DFT results

## barium zirconium titanium oxide Ba$_{2}$ZrTiO$_{6}$ (Fm$\bar{3}$m, No. 225), substitutional vanadium on the titanium site, site fraction 1/4
hybrid DFT (HSE06) results
remark: doubtful
calculated largest energy gap near the Fermi level: 2.390 eV
expt.: undoped Ba2ZrTiO6 (alloy, Pm-3m): band gap = 3.3 eV (diffuse reflectance)

## Sc4In2AlN7 (Cm), neutral Sc vacancy (site 1 of 4), 42-atom cell
HISS results
calculated largest energy gap near the Fermi level: 1.733 eV
calculated energy gap between occupied and unoccupied states: 0.000 eV
highest spin moment of any atom: 0.659 Bohr magnetons

## rubidium potassium calcium hydride RbKCaH$_{4}$ (I4mm, No. 107)
DFT (r2SCAN) results
calculated largest energy gap near the Fermi level: 3.836 eV
calculated energy gap between occupied and unoccupied states: 3.836 eV

## Bi4Se3O4 (Amm2)
HISS results
calculated largest energy gap near the Fermi level: 1.573 eV
calculated energy gap between occupied and unoccupied states: 1.573 eV

## ordered SnS$_{0.5}$Se$_{0.5}$ (R3m, No. 160)
r2SCAN+rVV10 results
calculated largest energy gap near the Fermi level: 0.313 eV
calculated energy gap between occupied and unoccupied states: 0.313 eV

## wurtzite zinc selenide (P6$_{3}$mc, No. 186), substitutional tin on the zinc site (Sn$_{\mathrm{Zn}}$), site fraction 1/18
DFT (r2SCAN) results
calculated largest energy gap near the Fermi level: 0.915 eV
calculated energy gap between occupied and unoccupied states: 0.915 eV
expt.: undoped ZnSe (wurtzite, P63mc): band gap = 2.8 eV (300 K, direct)

## Mg3CdSe4 (P-43m), neutral Se vacancy, 32-atom cell
DD-RSH-CAM results
calculated largest energy gap near the Fermi level: 3.267 eV
calculated energy gap between occupied and unoccupied states: 3.267 eV

## In8Te2Se3S3, sheet
HISS results
calculated largest energy gap near the Fermi level: 2.265 eV
calculated energy gap between occupied and unoccupied states: 2.265 eV

## LiNbO3-type ZnGeO3 (R3c), Na substituting for Zn, 1 in 8
hybrid DFT (HSE06) results
calculated largest energy gap near the Fermi level: 3.341 eV
calculated energy gap between occupied and unoccupied states: 0.000 eV
highest spin moment of any atom: 0.096 Bohr magnetons

## magnesium mercury zinc sulfide Mg$_{2}$Hg$_{2}$ZnS$_{5}$ (Cm, No. 8)
LAK results
calculated largest energy gap near the Fermi level: 1.829 eV
calculated energy gap between occupied and unoccupied states: 1.829 eV

## Zn8S3Se2Te3 (Pm)
HSEsol results
calculated largest energy gap near the Fermi level: 1.753 eV
calculated energy gap between occupied and unoccupied states: 1.753 eV

## ZnTe (zinc telluride) (P6$_{4}$22, No. 181), substitutional beryllium on the zinc site (Be$_{\mathrm{Zn}}$), site fraction 1/12
DD-r2SCANH results
calculated largest energy gap near the Fermi level: 1.538 eV
calculated energy gap between occupied and unoccupied states: 1.538 eV
expt.: undoped ZnTe (F-43m): band gap = 2.3 eV (300 K)

## ReSSe (I$\bar{4}$m2, No. 119)
MS2 results
calculated largest energy gap near the Fermi level: 0.620 eV
calculated energy gap between occupied and unoccupied states: 0.620 eV
expt.: ReSSe (alloy, P-1): optical gap = 1.39 eV (exciton peak in optical absorption)

## beta-lithium orthotantalate (C2/c, No. 15), substitutional sulfur on the oxygen site (S$_{\mathrm{O}}$) (site 4 of 4), site fraction 1/16
B1WC results
calculated largest energy gap near the Fermi level: 4.269 eV
calculated energy gap between occupied and unoccupied states: 4.269 eV
expt.: undoped Li3TaO4 (C2/c): smallest direct gap = 4.85 eV (diffuse reflectance)

## H$_{2}$CoSO$_{5}$ (C2/c, No. 15)
B3PW91 results
calculated largest energy gap near the Fermi level: 4.551 eV
calculated energy gap between occupied and unoccupied states: 4.551 eV
highest spin moment of any atom: 2.738 Bohr magnetons

## BaVAsO$_{6}$ (P312, No. 149)
DFT (LDA) results
calculated largest energy gap near the Fermi level: 1.378 eV
calculated energy gap between occupied and unoccupied states: 1.378 eV

## Cd7S4Se2Te (R3m)
HISS+SOC results
calculated largest energy gap near the Fermi level: 0.639 eV
calculated energy gap between occupied and unoccupied states: 0.639 eV

## CsMg4PAs2 (P4/mmm)
hybrid DFT (HSE06) results
calculated largest energy gap near the Fermi level: 1.958 eV
calculated energy gap between occupied and unoccupied states: 1.958 eV

## calcium lanthanum niobium oxide Ca$_{2}$LaNbO$_{6}$ (R3, No. 146)
LC-ωPBE results
calculated largest energy gap near the Fermi level: 10.98 eV
calculated energy gap between occupied and unoccupied states: 10.98 eV

## Na$_{8}$SbSe$_{7}$ (P$\bar{6}$m2, No. 187), two dopants in close proximity
r2SCAN+rVV10 results
calculated largest energy gap near the Fermi level: 0.201 eV
calculated energy gap between occupied and unoccupied states: 0.070 eV

## As$_{2}$S$_{5}$ (arsenic pentasulfide) (C2/c, No. 15)
mBJ results
calculated largest energy gap near the Fermi level: 1.936 eV
calculated energy gap between occupied and unoccupied states: 1.936 eV
expt.: As2S5 (amorphous): optical gap = 2.2 eV (optical absorption edge)

## scandium aluminate perovskite, substitutional carbon on the oxygen site (C$_{\mathrm{O}}$) (site 1 of 2), with 8.33% carbon
mBEEF results
calculated largest energy gap near the Fermi level: 1.770 eV
calculated energy gap between occupied and unoccupied states: 0.568 eV

## silver copper indium telluride Ag$_{3}$CuIn$_{4}$Te$_{8}$ (P$\bar{4}$, No. 81)
hybrid DFT (HSE06) results
calculated largest energy gap near the Fermi level: 0.941 eV
calculated energy gap between occupied and unoccupied states: 0.941 eV

## LaMoO$_{4}$F (lanthanum fluoride molybdate) (C2/m, No. 12), substitutional sulfur on the oxygen site (S$_{\mathrm{O}}$) (site 1 of 3), site fraction 1/16
PBEsol0 results
calculated largest energy gap near the Fermi level: 4.675 eV
calculated energy gap between occupied and unoccupied states: 4.675 eV

## magnesium mercury zinc telluride Mg$_{2}$HgZnTe$_{4}$ (Pm, No. 6), neutral native magnesium interstitial (Mg$_{\mathrm{i}}$), supercell size: 32 atoms
SOGGA11-X results
calculated largest energy gap near the Fermi level: 2.611 eV
calculated energy gap between occupied and unoccupied states: 2.611 eV

## K$_{3}$H$_{2}$F (Immm, No. 71)
r2SCAN+rVV10 results
calculated largest energy gap near the Fermi level: 4.183 eV
calculated energy gap between occupied and unoccupied states: 4.183 eV

## cesium rubidium gold arsenide CsRb$_{2}$Au$_{3}$As$_{2}$ (R$\bar{3}$m, No. 166)
DFT (r2SCAN) results
calculated largest energy gap near the Fermi level: 1.495 eV
calculated energy gap between occupied and unoccupied states: 1.495 eV

## ordered ZrBr$_{1.5}$Cl$_{1.5}$ (P$\bar{6}$2m, No. 189)
HSE06+D3(BJ) results
calculated largest energy gap near the Fermi level: 1.473 eV
calculated energy gap between occupied and unoccupied states: 1.073 eV

## Sn$_{2}$HfSiO$_{6}$ (R3, No. 146)
evGW0@r2SCAN results
calculated largest energy gap near the Fermi level: 3.717 eV
calculated energy gap between occupied and unoccupied states: 3.717 eV

## MgCd3Hg3S7 (P1), Sb substituting for Hg (site 1 of 3), 1 in 6
SCAN+rVV10 results
calculated largest energy gap near the Fermi level: 0.875 eV
calculated energy gap between occupied and unoccupied states: 0.000 eV

## AgC4N3 (Cm)
r2SCAN+D3(BJ) results
calculated largest energy gap near the Fermi level: 3.672 eV
calculated energy gap between occupied and unoccupied states: 3.672 eV

## delafossite LaCuO$_{2}$ (R$\bar{3}$m, No. 166), substitutional titanium on the copper site (Ti$_{\mathrm{Cu}}$), site fraction 1/8
hybrid DFT (HSE06) results
calculated largest energy gap near the Fermi level: 1.396 eV
calculated energy gap between occupied and unoccupied states: 1.080 eV
total spin moment per cell: 3 Bohr magnetons